Task: estimate the rVV10 result for orthorhombic ZrMoS₄ (Pmmn) (uniaxial strain ∥ [100]: +2.4%).
Answer: lowest optical-branch frequency at the BZ center (negative for an imaginary mode) 23.78 cm-1

Q: What does M11 give for monoclinic Zn₄S₂SeTe (Cm) (constrained to the Sn₄S₂SeTe lattice)?
A: The theoretical minimum direct band gap is 6.659 eV.

Task: estimate the WC result for Zr3FeRh2 (P4/mmm).
Answer: theoretical VBM–CBM gap 0.0 eV

Task: estimate the PBEsol result for monoclinic Ba₂AgAuSb₂ (Pc) (remark: without LO-TO splitting).
Answer: highest optical phonon frequency at Γ 167 cm-1

Task: estimate the PBEsol result for monoclinic CsSiH₂ (C2).
Answer: volume 26 Å³/atom

Task: estimate the PBEsol result for rhombohedral Ca₂RuPt₃ (R-3m).
Answer: D_calc 11.79 g/cm3, ⟨dNN⟩ 2.805 Å, unit-cell parameter a 5.371 Å, unit-cell parameter c 12.96 Å and mean distance d_avg of the 6 nearest atoms from the Ru site 2.658 Å

Q: What does r²SCAN give for trigonal ZrHfNbN₃ (P3m1) ((0001) biaxial strain, ε = -0.75%)?
A: The density of electronic states g(E) within roughly 0.2 eV on either side of the Fermi level is 0.333 states/eV per atom, the strain energy per atom is 1.877 meV atom⁻¹ and the mean in-plane stress σ∥ (positive = tensile) is -3.535 GPa.

Task: estimate the r²SCAN result for Au3NbSe3Te (R3m).
Answer: E_form -0.4 eV per atom

Task: estimate the PBEsol result for tetragonal BaPt₂Zn₂ (I4/mmm).
Answer: density of electronic states g(E) within roughly 0.2 eV on either side of the Fermi level 0.378 states/eV per atom

Q: What does HSE06 give for monoclinic AuAlS₂ (P2/c)?
A: The volume is 19 Å³/atom.

Task: estimate the HSE06 result for kesterite Cu2ZnGeS4 (I-4) (+3% biaxial strain in the (100) plane, other dimensions held).
Answer: theoretical VBM–CBM gap 1.8 eV
Experiment gives unstrained Cu2ZnGeS4 (I-4) a band gap of 2.11 eV (10 K, optical transmission).

Task: estimate the LDA result for rhombohedral Ga₃Al₂N₄Sb (R3m) (remark: doubtful: it includes the strain energy of another functional's geometry).
Answer: E_form -0.9 eV per atom

Q: What does LDA (VWN) give for rhombohedral La₂MnSn (R3m) (remark: not the ground state)?
A: The magnetization M is 0.7 μB per atom.

Q: What does vdW-DF-C09 give for orthorhombic RhPt₃ (Pmmm)?
A: The volume is 15 Å³/atom.

Q: What does SOGGA give for L12 TiCo₃ (Pm-3m) ((001) biaxial strain, ε = +1.5%)?
A: The density of electronic states g(E) within roughly 0.2 eV on either side of the Fermi level is 1.257 states/eV per atom, the ⟨vF⟩ is 2.313 10⁵ m/s, the spin polarization P close to the Fermi level is -53.88 %, the maximum spin magnetic moment on a single atom is 1.066 μB, the strain energy per atom is 3.357 meV atom⁻¹ and the mean in-plane stress σ∥ (positive = tensile) is 3.432 GPa.

Task: estimate the HSE06 result for cubic NaCaCdSb (F-43m).
Answer: theoretical minimum direct band gap 0.257 eV

Q: What does r²SCAN give for tetragonal MoNi₃Zn₂ (P4/mmm)?
A: The E_form is -0.2 eV per atom.

Task: estimate the HSE06 result for Pb2Fe2OS2F2 (I4/mmm) (at 4 GPa).
Answer: volume 16 Å³/atom

Task: estimate the HSE06 result for tetragonal LiGdPtGe₂ (I-4m2).
Answer: magnetization M 1.4 μB per atom

Task: estimate the LDA (VWN) result for tetragonal LaYO₂Te (I4mm).
Answer: theoretical minimum direct band gap 2.199 eV

Task: estimate the PBEsol result for tetragonal Ba₂Zn₂OSe₂F₂ (I4/mmm).
Answer: second-order elastic constant C13 47.08 GPa, second-order elastic constant C33 74.56 GPa, second-order elastic constant C44 28.01 GPa, Poisson's ratio (Voigt–Reuss–Hill average) 0.320, vL (polycrystal) 4.164 km/s and polycrystalline shear wave velocity 2.143 km/s

Task: estimate the RS-DDH result for monoclinic CaZrP₂O₈ (C2/m) (constrained to the SrZrP₂O₈ lattice).
Answer: theoretical VBM–CBM gap 7.2 eV

Q: What does PET-OMat-S (machine-learned potential) give for tetragonal MgSnN₂ (I-42d)?
A: The lowest optical-branch frequency at the BZ center (negative for an imaginary mode) is 161.5 cm-1.

Q: What does HSE06 give for cubic TiRhCoZn (F-43m) (at 20 GPa)?
A: The density of electronic states g(E) within roughly 0.2 eV on either side of the Fermi level is 0.070 states/eV per atom.

Task: estimate the mBJ result for SnPbCl4 (P-1).
Answer: direction-averaged hole mass mh (harmonic mean) 2.969 m_0

Task: estimate the SG4 result for Li3PO4 (P-3m1).
Answer: theoretical VBM–CBM gap 5.7 eV
Experimentally, Li3PO4 (Pnma) has an optical gap of 8.16 eV (single crystal, 293 K, optical absorption edge at K = 100 cm-1).

Task: estimate the PBEsol result for InGaN2 (R-3m).
Answer: volume 11 Å³/atom

Q: What does WC give for tetragonal Bi₂O₂Se (I4/mmm) ((100) biaxial strain, ε = +3%)?
A: The volume is 19 Å³/atom.
In the lab, unstrained Bi2O2Se (I4/mmm) shows a volume of 18.49 Å³/atom (diffraction).

Q: What does r²SCAN give for GaVO4 (P2/c) (on the lattice of GaTaO4)?
A: The lowest optical-branch frequency at the BZ center (negative for an imaginary mode) is -54.94 cm-1.

Q: What does SevenNet-0 (machine-learned potential) give for Hg5Se4Te (R3m) (-2.4% uniaxial strain along [0001]) (remark: without LO-TO splitting)?
A: The highest optical phonon frequency at Γ is 160 cm-1.

Task: estimate the GFN1-xTB (tight binding) result for TiSi3C4 (Amm2).
Answer: electron effective mass m* 2.41 m_0

Q: What does SevenNet-l3i5 (machine-learned potential) give for tetragonal Hf₃PtCu₂ (P4/mmm)?
A: The K0 is 149 GPa.